Calculated properties

compound	space group	theory	volume [A^3/atom]	observed
chromium vanadate	Cmmm	SevenNet-0 (machine-learned potential)	10.3	CrVO4 (Cmcm): volume 11.38 Å³/atom (diffraction)